First-principles data

Ti2NbMo2 [R-3m], (11-20) surface plane | the study of adsorption in HSE06 (starting from r2SCAN's structures) | O adsorption energy (HSE06) -2.90 eV
Nb5Si3 [I4/mcm] | PBEsol | bulk modulus B_0 208 GPa
Zr3Ni4Ge4 [Immm] | r2SCAN | net magnetic moment μ 0.00 Bohr magnetons per atom
YRuB2 [Pnma] | r2SCAN | atomic volume 12.4 Å^3/atom
LiCu2Si [Fm-3m], (111) surface plane | r2SCAN | surface energy per unit area 1.08 J/m²
Ag16Zn8TiSi7Se32 [I-4], (100) surface plane | r2SCAN | surface energy per unit area 0.88 J/m²
LaTaSi3 [P63/mmc], (0001) surface | r2SCAN | electron work function 3.33 eV
Sc3Si5 [P-62m], (21-31) surface plane | PBEsol | surface energy per unit area 1.35 J/m²
Ba15YZr4Ti12O48 [Cm] | HSE06 | calculated energy gap 1.02 eV
Cd2SeS [P-4m2] | r2SCAN | atomic volume 27.1 Å^3/atom
NbSeS [P-3m1], (0001) surface plane | r2SCAN+rVV10 | electron work function 5.83 eV
Li2AgSn2 [I41/amd] | r2SCAN | net magnetic moment μ 0.00 Bohr magnetons per atom
Bi2TiO5 [Cmc21] | r2SCAN | ε_elec from r2SCAN 5.09
Y5Mo2O12 [C2] | r2SCAN+U+rVV10 | atomic volume 13.1 Å^3/atom [experiment: Y5Mo2O12 (C2/m): volume 13.10 Å³/atom (diffraction)]
V3Te [Pm-3n] | r2SCAN | bulk modulus B_0 191 GPa
β-KBiS2 | r2SCAN | atomic volume 27.2 Å^3/atom [experiment: volume 27.18 Å³/atom (293 K, diffraction)]